Relaxed structures from a DFT study of Ni on Zr's site in Pb2ZrTiO6 (R3m)

They can include metastable forms and reference structures, such as a clean host or a free molecule. Learned potentials proposed many of the starting structures, and made any amorphous part.

A periodic cell (NiO78Pb26Ti13Zr12, charge +5, atomic moments summing to 0.9 μB), relaxed in r2SCAN with forces of up to 0.10 eV/Å left:
130
Lattice="11.4679 -3.3105 4.7477 8.6009 1.6552 -9.4954 2.867 8.2762 9.4954" pbc="T T T"
O 9.915 2.561 -7.611
Ti 8.619 1.686 -6.244
O 7.282 0.697 -5.297
O 10.128 0.942 -5.338
O 8.536 3.305 -5.294
O 13.018 0.781 -5.208
Pb 11.377 3.298 -4.934
Zr 17.229 0.03 -3.894
Zr 8.564 4.95 -3.851
Zr 11.521 0.025 -3.849
O 15.66 -0.828 -2.917
O 9.783 -0.515 -2.863
O 5.841 1.792 -2.886
O 12.643 4.284 -2.944
O 12.923 -0.983 -2.811
O 18.628 -1.022 -2.836
O 11.585 1.781 -2.85
O 17.218 1.753 -2.813
O 9.87 3.796 -2.728
Pb 14.473 1.621 -2.469
Pb 11.406 6.808 -2.494
Pb 8.745 1.635 -2.363
Ti 5.633 3.394 -1.605
Ti 11.612 3.365 -1.625
Ti 14.323 -1.627 -1.474
Ti 17.217 3.314 -1.483
O 7.477 2.631 -0.706
O 14.366 0.033 -0.586
O 4.445 2.305 -0.567
O 18.73 2.599 -0.568
O 13.031 2.661 -0.644
O 12.953 7.346 -0.56
O 10.113 7.588 -0.58
O 2.767 -0.019 -0.53
O 15.845 2.427 -0.471
O 11.261 4.885 -0.535
O 17.15 4.99 -0.542
O 8.46 0.131 -0.407
O 10.173 2.052 -0.426
Pb 5.81 0.125 -0.159
Pb 8.553 4.872 -0.217
Pb 17.151 0.042 -0.115
Pb 14.357 4.978 -0.02
Pb 10.802 0.002 0.248
Ni 8.498 1.752 0.663
Zr 14.241 1.66 0.832
Zr 11.406 6.555 0.848
Zr 2.948 1.65 0.895
O 12.429 0.905 1.598
O 6.936 1.414 1.574
O 8.642 3.315 1.62
O 2.95 3.44 1.826
O 11.363 -1.452 1.877
O 5.984 -1.444 1.864
O 4.382 0.71 1.94
O 9.608 0.86 1.884
O 18.402 0.945 1.855
O 14.353 3.391 1.913
O 20.209 3.383 1.902
O 18.631 5.618 1.892
O 12.927 5.732 1.918
O 9.78 5.835 1.88
O 15.665 5.835 1.893
O 11.627 8.335 1.869
O 15.669 0.679 1.968
O 6.974 5.356 1.992
Pb 11.15 3.111 2.119
Pb 17.157 3.465 2.238
Pb 14.14 8.16 2.24
Pb 14.458 -1.786 2.252
Pb 8.511 -1.644 2.275
Pb 8.613 8.499 2.252
Pb 6.208 3.297 2.473
Ti 5.654 -0.062 3.265
Ti 14.276 4.92 3.261
Ti 20.057 4.984 3.252
Ti 8.704 5.095 3.312
Ti 11.543 -0.049 3.35
O 4.576 4.199 3.89
O 7.282 -0.654 4.125
O 5.767 1.707 4.101
O 11.425 1.692 4.126
O 13.003 -0.719 4.153
O 17.104 1.591 4.243
O 7.369 3.942 4.235
O 1.62 3.985 4.247
O 18.699 4.071 4.237
O 10.115 4.243 4.168
O 15.83 4.221 4.169
O 14.169 6.649 4.225
O 19.973 6.641 4.165
O 10.142 -0.834 4.271
O 13.017 4.107 4.33
O 8.483 6.6 4.265
Pb 11.617 6.707 4.596
Pb 8.619 1.607 4.652
Pb 14.338 1.694 4.669
Pb 17.238 6.545 4.716
Pb 5.76 6.732 4.672
Zr 5.737 3.336 5.634
Zr 11.473 3.315 5.606
Zr 17.196 3.286 5.595
Zr 8.65 8.317 5.626
O 15.502 2.66 6.547
O 9.877 2.557 6.616
O 17.278 5.018 6.646
O 5.855 5.106 6.577
O 6.999 7.6 6.623
O 12.862 2.299 6.693
O 7.134 2.395 6.704
O 11.663 5.121 6.701
O 4.28 7.375 6.687
O 10.028 7.349 6.776
Pb 11.572 0.042 7.044
Pb 8.498 4.865 7.024
Pb 14.487 4.933 6.967
Ti 14.363 1.662 7.928
Ti 11.368 6.56 7.887
Ti 5.732 6.62 8.022
O 14.283 3.326 8.935
O 7.233 5.872 8.917
O 18.744 5.899 8.909
O 13.123 6.298 8.921
O 10.207 5.695 9.015
O 15.919 5.693 9.009
Pb 11.399 3.26 9.447
Pb 2.922 8.219 9.463
Zr 14.34 4.978 10.347
Zr 8.589 5.029 10.379
O 12.764 4.173 11.317

A periodic cell (NiO36Pb12Ti6Zr5, charge +5, atomic moments summing to 0.9 μB), relaxed in r2SCAN with forces of up to 0.17 eV/Å left:
60
Lattice="5.7339 -6.621 -4.7477 -2.867 8.2762 -4.7477 5.7339 6.621 4.7477" pbc="T T T"
O 4.113 2.811 -7.891
O 3.537 0.134 -7.627
Pb 3.615 4.8 -7.186
Ti 2.786 1.625 -6.262
O 5.565 -1.465 -5.544
O 2.793 3.447 -5.538
O 4.455 1.103 -5.332
O 4.428 5.638 -5.327
O 7.211 5.952 -5.149
O 1.447 6.1 -5.143
Pb 0.063 3.36 -4.872
Pb 5.833 3.261 -4.848
Zr 2.848 5.033 -3.86
Zr 8.701 4.953 -3.941
Zr 5.684 -0.003 -3.836
O 0.944 8.705 -3.099
O 6.968 -1.381 -2.906
O 1.269 4.256 -2.908
O 7.207 8.73 -2.872
O 3.312 -3.213 -2.795
O 4.043 -0.54 -2.832
O 0.332 1.67 -2.759
O 5.996 1.713 -2.813
O 4.297 3.949 -2.823
O 3.082 6.772 -2.815
O 4.112 9.304 -2.781
O 7.099 4.261 -2.734
Pb 8.612 1.768 -2.462
Pb 5.685 6.495 -2.51
Pb 2.864 1.65 -2.346
Pb -0.03 6.879 -2.285
Ti -0.026 3.334 -1.573
Ti 2.923 -1.769 -1.543
Ti 5.832 3.334 -1.532
Ti 8.726 -1.518 -1.374
Ti 3.044 8.239 -1.435
O 1.455 7.394 -0.651
O 2.511 0.151 -0.644
O 4.413 12.188 -0.613
O 8.446 0.034 -0.513
O 4.255 2.202 -0.508
O 10.156 2.443 -0.523
O 1.57 2.698 -0.497
O 5.566 4.927 -0.536
O 7.33 7.317 -0.513
O 2.665 9.92 -0.538
O 7.237 2.638 -0.449
O 4.399 7.605 -0.438
Pb 0.114 0.078 -0.237
Pb 5.558 0.055 -0.112
Pb 2.904 4.741 -0.14
Pb 8.578 4.893 -0.086
Ni 2.76 1.594 0.614
Zr 8.679 1.648 0.947
Zr 5.744 6.54 0.931
O 2.951 3.076 1.738
O 4.321 10.421 1.838
O 7.133 5.439 1.861
O 4.081 5.777 1.925
Pb 5.658 3.2 2.175

A periodic cell (NiO78Pb26Ti13Zr12, charge +5, atomic moments summing to 0.9 μB), relaxed in r2SCAN with forces of up to 0.11 eV/Å left:
130
Lattice="11.4679 -3.3105 4.7477 8.6009 1.6552 -9.4954 2.867 8.2762 9.4954" pbc="T T T"
O 9.966 2.572 -7.549
Ti 8.625 1.694 -6.21
O 7.258 0.735 -5.299
O 10.125 0.959 -5.288
O 8.493 3.325 -5.262
O 13.105 0.748 -5.232
Pb 11.358 3.332 -4.821
Zr 11.505 0.013 -3.848
Zr 17.216 0.05 -3.828
Zr 8.58 5.035 -3.836
O 18.661 -0.985 -2.86
O 15.656 -0.769 -2.854
O 9.83 -0.609 -2.867
O 12.932 -1.005 -2.818
O 11.634 1.735 -2.798
O 6.029 1.768 -2.832
O 17.37 1.783 -2.816
O 9.961 3.857 -2.816
O 12.727 4.184 -2.84
O 7.013 4.298 -2.806
Pb 11.523 6.664 -2.47
Pb 8.628 1.684 -2.381
Pb 14.348 1.663 -2.402
Ti 14.32 -1.616 -1.456
Ti 11.526 3.301 -1.51
Ti 17.184 3.322 -1.473
Ti 5.677 3.36 -1.519
O 8.304 0.134 -0.656
O 7.405 2.641 -0.584
O 11.289 4.93 -0.552
O 10.13 7.708 -0.591
O 15.869 -2.303 -0.532
O 2.698 0.011 -0.541
O 14.242 0.023 -0.527
O 10.036 2.22 -0.482
O 4.461 2.29 -0.541
O 15.846 2.39 -0.489
O 12.955 2.598 -0.516
O 18.719 2.645 -0.513
O 17.072 4.999 -0.526
O 12.964 7.345 -0.511
Pb 5.798 0.016 -0.265
Pb 17.226 0.035 -0.051
Pb 11.271 0.064 -0.102
Pb 8.626 4.712 -0.144
Pb 14.347 4.979 -0.006
Ni 8.494 1.562 0.613
Zr 14.296 1.636 0.924
Zr 11.398 6.601 0.862
Zr 17.232 6.614 0.897
Zr 3.002 1.616 0.965
O 6.94 1.168 1.536
O 9.511 0.346 1.663
O 8.665 3.045 1.735
O 4.413 0.429 1.843
O 6.412 -1.539 1.893
O 11.677 -1.47 1.928
O 15.767 0.625 1.944
O 12.6 1.023 1.921
O 14.483 3.419 1.9
O 20.377 3.519 1.879
O 7.033 5.24 1.9
O 18.56 5.476 1.901
O 12.895 5.683 1.899
O 9.781 5.786 1.874
O 15.642 5.906 1.931
O 11.633 8.349 1.9
O 3.213 3.378 1.952
Pb 14.138 8.166 2.24
Pb 14.368 -1.796 2.304
Pb 11.411 3.255 2.285
Pb 17.111 3.375 2.258
Pb 8.582 8.516 2.287
Pb 6.469 3.142 2.358
Pb 8.622 -1.584 2.457
Ti 5.704 -0.053 3.227
Ti 11.636 -0.044 3.312
Ti 14.312 4.949 3.283
Ti 20.001 4.956 3.272
Ti 8.699 5.125 3.329
O 5.688 1.769 3.967
O 10.087 -0.953 4.093
O 7.359 -0.562 4.132
O 19.806 6.73 4.135
O 17.058 1.609 4.249
O 11.246 1.653 4.172
O 7.299 3.993 4.215
O 12.949 4.02 4.182
O 15.822 4.223 4.24
O 10.077 4.283 4.219
O 14.185 6.616 4.231
O 8.44 6.663 4.202
O 13.008 -0.66 4.315
O 18.74 4.053 4.279
O 4.361 4.37 4.338
Pb 8.705 1.648 4.687
Pb 17.222 6.544 4.729
Pb 5.657 6.662 4.737
Pb 11.534 6.703 4.685
Pb 14.397 1.628 4.788
Zr 11.499 3.297 5.638
Zr 17.187 3.278 5.647
Zr 8.624 8.307 5.637
Zr 5.734 3.334 5.662
O 12.897 2.244 6.641
O 10.028 7.247 6.623
O 7.153 2.32 6.682
O 9.888 2.63 6.68
O 15.573 2.659 6.708
O 17.388 5.008 6.68
O 5.894 5.072 6.678
O 11.689 5.089 6.65
O 4.204 7.293 6.666
O 6.981 7.61 6.665
Pb 8.611 4.895 7.037
Pb 14.391 4.924 7.046
Pb 11.533 0.027 7.081
Ti 11.459 6.564 7.937
Ti 14.416 1.647 8.06
Ti 5.749 6.603 8.061
O 10.138 5.655 8.922
O 12.987 6.073 8.913
O 13.023 0.65 8.961
O 14.118 3.347 9.009
O 15.864 5.686 8.992
O 7.218 5.949 9.029
Pb 11.443 3.339 9.389
Pb 2.939 8.241 9.456
Zr 14.318 5.075 10.363
O 12.487 4.756 11.349

A periodic cell (NiO36Pb12Ti6Zr5, charge +2, atomic moments summing to 1.8 μB), relaxed in r2SCAN with forces of up to 0.21 eV/Å left:
60
Lattice="5.7339 -6.621 -4.7477 -2.867 8.2762 -4.7477 5.7339 6.621 4.7477" pbc="T T T"
O 4.454 2.53 -7.844
O 1.62 2.521 -7.56
Ti 2.734 1.598 -6.185
O 4.338 0.854 -5.378
O 2.964 3.304 -5.294
O 4.39 5.722 -5.309
O 7.147 5.685 -5.321
O 1.521 5.901 -5.306
O 5.709 -1.756 -5.165
Pb 3.063 -1.633 -4.805
Pb 5.652 3.352 -4.835
Zr 5.899 0.017 -3.909
Zr 2.799 4.973 -3.895
Zr 8.631 5.053 -3.918
O 1.339 9.195 -3.057
O 4.224 -0.665 -2.882
O 5.692 1.794 -2.853
O 2.877 6.792 -2.891
O 8.655 6.786 -2.858
O 2.96 -3.137 -2.849
O 7.294 -0.925 -2.812
O 1.315 4.06 -2.848
O 4.397 4.225 -2.839
O 7.091 4.162 -2.784
O 4.178 9.144 -2.78
O 1.586 -0.767 -2.725
Pb -0.037 7.173 -2.555
Pb 6.056 -3.447 -2.512
Pb 8.805 1.842 -2.458
Pb 5.653 6.363 -2.49
Pb 2.44 11.32 -2.528
Pb 3.026 1.429 -2.385
Ti 2.874 -1.777 -1.515
Ti 5.863 3.28 -1.525
Ti 0.037 3.375 -1.507
Ti 8.605 -1.515 -1.422
Ti 3.017 8.205 -1.445
O 1.515 2.349 -0.584
O 1.409 7.51 -0.64
O 3.014 0.079 -0.494
O 10.079 2.433 -0.519
O 4.245 2.459 -0.538
O 7.199 2.503 -0.515
O 5.673 4.938 -0.518
O 4.315 7.422 -0.484
O 2.877 9.903 -0.518
O 8.663 -0.019 -0.431
O 7.192 7.433 -0.447
O 4.442 12.406 -0.415
Pb 5.571 0 -0.12
Pb 0.097 0.199 -0.09
Pb 2.986 4.725 -0.124
Pb 5.682 9.881 -0.004
Ni 2.894 1.65 0.612
Zr 8.604 1.657 0.952
Zr 5.761 6.502 0.962
O 2.873 3.182 1.647
O 4.237 5.56 1.918
O 5.605 8.315 1.895
O 4.307 10.625 1.963

A periodic cell (NiO36Pb12Ti6Zr5, charge +6), relaxed in HSE06 with forces of up to 0.12 eV/Å left:
60
Lattice="5.7339 -6.621 -4.7477 -2.867 8.2762 -4.7477 5.7339 6.621 4.7477" pbc="T T T"
O 1.582 2.599 -7.507
Ti 2.75 1.642 -6.251
O 4.488 0.567 -5.513
O 3.159 3.287 -5.362
O 1.34 5.622 -5.298
O 7.081 5.671 -5.293
O 4.31 5.893 -5.157
Pb 5.732 3.567 -4.974
Pb 2.924 -1.605 -4.85
Pb 0.102 3.249 -4.784
Zr 5.691 0.05 -3.783
Zr 2.909 4.875 -3.845
Zr 8.789 5.057 -3.84
O -1.113 8.67 -3.108
O 1.364 9.275 -3.005
O 4.323 -1.068 -2.935
O 1.808 3.361 -2.89
O 7.327 -0.821 -2.803
O 7.221 3.924 -2.775
O 4.526 4.397 -2.776
O 2.22 6.612 -2.809
O 8.39 6.713 -2.794
O 4.197 8.923 -2.797
O 1.724 -0.289 -2.746
O 5.029 1.68 -2.684
O -1.067 4.311 -2.741
Pb 5.735 -3.416 -2.501
Pb 5.835 6.59 -2.532
Pb 8.63 1.684 -2.449
Pb 0.308 7.308 -2.274
Pb 2.85 1.614 -2.181
Ti 5.89 3.487 -1.561
Ti 2.915 -1.811 -1.515
Ti -0.074 3.222 -1.516
Ti 8.565 -1.542 -1.292
Ti 3.082 8.346 -1.297
O 3.23 0.228 -0.576
O 8.749 0.036 -0.478
O 1.38 2.079 -0.494
O 6.979 2.348 -0.517
O 9.994 2.725 -0.465
O 0.714 4.833 -0.508
O 6.007 4.987 -0.488
O 4.33 7.396 -0.482
O 7.212 7.617 -0.444
O 1.414 7.759 -0.448
O 3.115 9.952 -0.447
O 4.323 12.664 -0.441
O 3.82 2.871 -0.35
Pb 0.155 -0.014 -0.142
Pb 5.607 0.061 -0.083
Pb 2.612 4.545 0.352
Ni 2.816 1.592 0.716
Zr 8.526 1.675 0.943
Zr 5.726 6.577 0.918
O 4.163 5.4 1.693
O 2.483 3.005 1.863
O 8.331 3.468 1.928
O 5.397 8.316 2.015
Pb 5.461 3.143 2.178

A periodic cell (NiO36Pb12Ti6Zr5, charge +5, net moment 1 μB), relaxed in HSE06 with forces of up to 0.16 eV/Å left:
60
Lattice="5.7339 -6.621 -4.7477 -2.867 8.2762 -4.7477 5.7339 6.621 4.7477" pbc="T T T"
Ti 2.765 1.578 -6.21
O 4.3 0.638 -5.398
O 3.108 3.273 -5.422
O 7.143 5.712 -5.366
Pb 5.71 3.473 -5.269
O 1.395 5.667 -5.299
O 4.391 5.85 -5.118
O -1.351 6.051 -5.127
Zr 2.911 4.994 -3.933
Zr 5.611 0.063 -3.835
O -1.145 8.763 -3.112
O 1.364 9.298 -3.089
O 4.212 -1.062 -2.97
O 1.682 3.477 -2.937
O 7.185 3.951 -2.896
O 4.179 8.921 -2.888
O 7.212 -0.857 -2.813
O -1.168 4.196 -2.792
O 2.505 6.688 -2.818
O 8.379 6.68 -2.809
O 7.255 9.144 -2.778
O 4.341 4.102 -2.731
O 5.178 1.65 -2.601
Pb 5.613 -3.495 -2.539
Pb 8.646 1.622 -2.54
Pb 5.854 6.64 -2.535
Pb 0.219 7.032 -2.407
Pb 3.09 2.141 -2.121
Ti 2.828 -1.843 -1.674
Ti 5.951 3.491 -1.667
Ti -0.129 3.197 -1.583
Ti 8.604 -1.586 -1.359
Ti 3.003 8.276 -1.393
O 3.074 0.467 -0.739
O 8.771 0.019 -0.586
O 7.032 2.404 -0.558
O 0.587 4.97 -0.603
O 5.969 5.034 -0.646
O 3.034 9.971 -0.587
O 9.984 2.698 -0.481
O 4.277 7.444 -0.502
O 1.341 7.731 -0.514
O 1.393 2.387 -0.401
O 7.166 7.573 -0.419
Pb 0.296 0.008 -0.186
O 3.852 2.978 -0.225
Pb 8.594 5.012 -0.167
Pb 5.536 0.059 -0.117
Pb 5.828 9.858 -0.144
Pb 2.439 4.562 0.351
Ni 2.795 1.678 0.726
Zr 3.002 11.658 0.794
Zr 8.535 1.59 0.861
Zr 5.705 6.505 0.902
O 4.044 5.418 1.617
O 2.483 3.038 1.961
O 8.427 3.304 2.011
O 7.197 5.734 1.954
Pb 5.517 3.116 2.058
O 5.442 8.221 2.062

A periodic cell (NiO36Pb12Ti6Zr5, charge +4), relaxed in HSE06 with forces of up to 0.11 eV/Å left:
60
Lattice="5.7339 -6.621 -4.7477 -2.867 8.2762 -4.7477 5.7339 6.621 4.7477" pbc="T T T"
O 1.566 2.601 -7.56
Ti 2.722 1.64 -6.286
O 4.406 0.638 -5.61
O 3.11 3.277 -5.375
O 1.287 5.594 -5.295
O 7.034 5.618 -5.276
O 4.261 5.849 -5.265
O 5.976 -1.781 -5.248
Pb 2.912 -1.632 -4.806
Pb 0.052 3.243 -4.772
Pb 5.676 3.443 -4.8
Zr 5.729 -0.096 -3.87
Zr 2.859 4.9 -3.92
Zr 8.688 5.058 -3.916
O -1.168 8.811 -3.142
O 1.352 9.207 -3.046
O 4.324 -1.117 -2.913
O 4.991 1.648 -2.903
O 1.73 3.444 -2.905
O 8.357 6.735 -2.886
O 7.302 -0.797 -2.797
O 1.765 -0.248 -2.825
O 7.148 3.921 -2.786
O -1.171 4.268 -2.834
O 4.471 4.385 -2.809
O 2.163 6.596 -2.84
O 4.196 8.864 -2.827
Pb 5.985 -3.398 -2.558
Pb 5.823 6.591 -2.555
Pb 8.627 1.719 -2.461
Pb 0.239 7.37 -2.336
Pb 2.881 1.616 -2.239
Ti 2.914 -1.808 -1.514
Ti -0.136 3.352 -1.516
Ti 5.816 3.434 -1.494
Ti 8.572 -1.505 -1.381
Ti 3.056 8.321 -1.35
O 3.151 0.102 -0.601
O 1.465 2.164 -0.568
O 6.991 2.315 -0.56
O 8.698 -0.002 -0.457
O 4.07 2.56 -0.523
O 9.926 2.652 -0.524
O 4.286 7.349 -0.518
O 7.168 7.582 -0.526
O 1.377 7.687 -0.496
O 3.053 9.901 -0.473
O 4.261 12.652 -0.491
O 5.889 4.915 -0.446
Pb 0.152 0.028 -0.177
Pb 5.586 0.125 -0.157
Pb 2.809 4.719 -0.084
Ni 2.866 1.597 0.627
Zr 8.533 1.681 0.953
Zr 5.692 6.609 0.961
O 2.7 3.098 1.683
O 8.292 3.48 1.873
O 5.381 8.341 1.924
O 4.311 5.542 1.981
Pb 5.256 3.202 2.166

A periodic cell (NiO36Pb12Ti6Zr5, charge +3, net moment 1 μB), relaxed in HSE06 with forces of up to 0.16 eV/Å left:
60
Lattice="5.7339 -6.621 -4.7477 -2.867 8.2762 -4.7477 5.7339 6.621 4.7477" pbc="T T T"
O 4.465 2.403 -7.84
Ti 2.765 1.602 -6.199
O 4.198 0.651 -5.398
O 3.078 3.269 -5.381
O 5.924 -1.768 -5.289
O 7.032 5.604 -5.302
O 4.277 5.825 -5.325
O 1.296 5.662 -5.179
Pb 2.921 -1.566 -4.759
Pb 5.657 3.248 -4.816
Pb 0.106 3.253 -4.78
Zr 5.732 -0.106 -3.903
Zr 2.95 4.998 -3.875
Zr 8.671 5.026 -3.946
O 1.384 9.336 -3.082
O 4.352 -1.123 -2.869
O 1.819 -0.215 -2.875
O 5.053 1.643 -2.905
O 1.77 3.486 -2.934
O -1.227 4.182 -2.856
O 8.402 6.719 -2.878
O 7.357 -0.768 -2.827
O 7.18 3.878 -2.81
O 4.534 4.319 -2.833
O 2.718 6.711 -2.802
O 4.221 8.949 -2.807
O 7.253 9.201 -2.828
Pb 6.039 -3.55 -2.555
Pb -0.009 7.001 -2.56
Pb 8.6 1.779 -2.455
Pb 5.794 6.696 -2.545
Pb 2.227 11.35 -2.434
Pb 2.904 1.646 -2.253
Ti 2.938 -1.791 -1.473
Ti -0.14 3.313 -1.503
Ti 5.826 3.459 -1.515
Ti 8.53 -1.483 -1.42
Ti 2.964 8.151 -1.418
O 3.101 0.136 -0.58
O 1.457 2.225 -0.585
O 7.002 2.324 -0.573
O 4.058 2.584 -0.582
O 2.893 9.955 -0.632
O 8.674 -0.013 -0.461
O 9.949 2.624 -0.522
O 5.889 4.943 -0.484
O 1.344 7.612 -0.542
O 7.072 7.598 -0.541
O 4.274 12.653 -0.467
O 4.237 7.373 -0.445
Pb 0.143 0.083 -0.088
Pb 5.613 0.146 -0.114
Pb 2.837 4.746 -0.12
Ni 2.85 1.644 0.623
Zr 8.507 1.717 0.981
Zr 5.709 6.604 0.964
O 2.757 3.153 1.662
O 8.297 3.503 1.937
O 5.427 8.316 1.944
O 4.374 5.416 1.959

A periodic cell (NiO36Pb12Ti6Zr5, charge +2), relaxed in HSE06 with forces of up to 0.12 eV/Å left:
60
Lattice="5.7339 -6.621 -4.7477 -2.867 8.2762 -4.7477 5.7339 6.621 4.7477" pbc="T T T"
O 4.507 2.512 -7.837
O 1.633 2.596 -7.557
Pb 3.236 4.774 -7.243
Ti 2.724 1.579 -6.191
O 4.253 0.739 -5.389
O 3.059 3.273 -5.282
O 1.424 5.688 -5.287
O 7.114 5.661 -5.339
O 4.381 5.758 -5.325
O 5.803 -1.777 -5.168
Pb 2.975 -1.528 -4.777
Pb 5.569 3.325 -4.833
Zr 5.865 -0.08 -3.952
Zr 2.804 4.908 -3.851
Zr 8.536 5.092 -3.948
O 5.271 1.74 -2.893
O 2.901 6.746 -2.878
O 8.583 6.797 -2.894
O 1.469 9.213 -2.918
O 7.317 -0.868 -2.826
O 4.233 -0.758 -2.825
O 1.363 3.989 -2.812
O 7.123 3.992 -2.823
O 4.417 4.28 -2.776
O 4.303 9.061 -2.803
O 1.705 -0.319 -2.723
Pb -0.097 7.059 -2.627
Pb 5.447 6.583 -2.55
Pb 8.701 1.78 -2.444
Pb 3.254 1.224 -2.155
Ti -0.126 3.47 -1.681
Ti 2.934 -1.852 -1.457
Ti 5.881 3.406 -1.501
Ti 8.612 -1.503 -1.421
Ti 2.902 8.258 -1.409
O 1.78 2.157 -0.709
O 7.167 2.437 -0.573
O 10.078 2.481 -0.565
O 4.312 2.388 -0.507
O 4.281 7.408 -0.546
O 7.125 7.514 -0.512
O 1.408 7.567 -0.519
O 3.008 9.898 -0.502
O 4.361 12.501 -0.47
O 3.18 -0.032 -0.37
O 8.671 -0.02 -0.446
O 5.802 4.915 -0.446
Pb 0.175 0.225 -0.099
Pb 2.897 4.638 -0.141
Pb 5.597 9.854 -0.137
Pb 5.734 0.035 0.026
Ni 2.997 1.591 0.67
Zr 8.654 1.707 0.924
Zr 5.699 6.619 0.946
O 2.87 3.153 1.611
O 5.46 8.424 1.812
O 8.525 3.528 1.873
O 4.283 5.631 1.951
O 4.336 10.821 1.975
Pb 5.366 3.112 2.16

A periodic cell (NiO36Pb12Ti6Zr5, charge +1, net moment 1 μB), relaxed in HSE06 with forces of up to 0.19 eV/Å left:
60
Lattice="5.7339 -6.621 -4.7477 -2.867 8.2762 -4.7477 5.7339 6.621 4.7477" pbc="T T T"
O 4.453 2.578 -7.856
Ti 2.702 1.59 -6.152
O 4.31 0.913 -5.368
O 7.136 5.705 -5.372
O 2.883 3.317 -5.299
O 4.363 5.735 -5.339
O 1.463 5.932 -5.261
O 5.678 -1.713 -5.233
Pb 5.634 3.312 -4.755
Pb 3.04 -1.665 -4.734
Zr 5.845 -0.002 -3.889
Zr 2.779 4.98 -3.898
Zr 8.597 5.055 -3.895
O 1.315 9.182 -3.14
O 4.225 -0.709 -2.898
O 5.718 1.785 -2.86
O 1.293 4.087 -2.855
O 4.371 4.219 -2.871
O 2.923 6.791 -2.877
O 8.643 6.781 -2.859
O 2.981 -3.172 -2.819
O 7.266 -0.963 -2.841
O 7.065 4.183 -2.808
O 7.311 9.112 -2.81
O 4.089 9.227 -2.816
Pb -0.087 7.07 -2.554
Pb 6.028 -3.477 -2.499
Pb 2.974 1.481 -2.467
Pb 5.653 6.299 -2.482
Pb 8.813 1.876 -2.433
Pb 2.322 11.166 -2.424
Ti 2.842 -1.776 -1.504
Ti 5.803 3.237 -1.47
Ti 8.566 -1.486 -1.424
Ti 0.074 3.366 -1.448
Ti 2.981 8.141 -1.44
O 2.853 0.126 -0.558
O 4.259 2.454 -0.576
O 1.419 7.486 -0.628
O 2.754 9.918 -0.595
O 1.459 2.491 -0.512
O 7.162 2.525 -0.514
O 10.028 2.477 -0.526
O 5.635 4.952 -0.543
O 4.281 7.453 -0.474
O 8.584 -0.017 -0.438
O 7.179 7.42 -0.45
O 4.406 12.413 -0.442
Pb 5.554 -0.004 -0.114
Pb 0.172 0.18 -0.06
Pb 2.973 4.759 -0.069
Pb 5.687 9.888 0.064
Ni 2.88 1.657 0.588
Zr 8.603 1.651 0.979
Zr 5.744 6.496 0.983
O 2.984 3.146 1.643
O 4.191 5.616 1.917
O 5.644 8.3 1.92
O 4.27 10.603 1.882
O 7.28 5.749 1.962

A periodic cell (NiO36Pb12Ti6Zr5), relaxed in HSE06 with forces of up to 0.16 eV/Å left:
60
Lattice="5.7339 -6.621 -4.7477 -2.867 8.2762 -4.7477 5.7339 6.621 4.7477" pbc="T T T"
O 4.445 2.548 -7.868
Ti 2.734 1.587 -6.169
O 4.296 0.875 -5.37
O 2.892 3.304 -5.326
O 4.351 5.742 -5.343
O 7.108 5.727 -5.322
O 1.443 5.909 -5.271
O 5.705 -1.727 -5.241
Pb 5.713 3.354 -4.799
Pb 2.985 -1.661 -4.73
Zr 5.821 0.007 -3.898
Zr 2.81 4.976 -3.906
Zr 8.606 5.049 -3.929
O 1.298 9.166 -3.126
O 7.262 -0.956 -2.863
O 4.215 -0.741 -2.904
O 5.722 1.781 -2.869
O 1.314 4.079 -2.872
O 4.397 4.208 -2.877
O 2.874 6.774 -2.891
O 8.619 6.778 -2.876
O 7.326 9.115 -2.851
O 7.081 4.147 -2.842
O 4.154 9.129 -2.824
Pb -0.027 7.064 -2.57
Pb 6.076 -3.485 -2.539
Pb 2.917 1.477 -2.473
Pb 5.67 6.341 -2.483
Pb 8.727 1.904 -2.434
Ti 2.862 -1.755 -1.504
Ti 5.755 3.245 -1.491
Ti 0.044 3.361 -1.474
Ti 8.589 -1.509 -1.416
Ti 2.986 8.202 -1.433
O 2.885 0.107 -0.581
O 4.265 2.475 -0.562
O 10.035 2.476 -0.552
O 5.681 4.95 -0.564
O 1.416 7.5 -0.627
O 2.814 9.908 -0.577
O 8.593 -0.018 -0.462
O 1.453 2.459 -0.549
O 7.154 2.513 -0.54
O 4.285 7.45 -0.492
O 7.175 7.431 -0.487
O 4.384 12.441 -0.47
Pb 5.553 0.007 -0.076
Pb 0.143 0.149 -0.057
Pb 2.893 4.747 -0.044
Pb 5.699 9.892 0.053
Ni 2.868 1.649 0.59
Zr 8.6 1.648 0.964
Zr 5.716 6.514 0.956
O 2.871 3.142 1.643
O 8.656 3.447 1.914
O 4.193 5.608 1.908
O 7.273 5.776 1.929
O 5.673 8.315 1.885
O 4.294 10.614 1.886
Pb 5.351 3.045 2.183
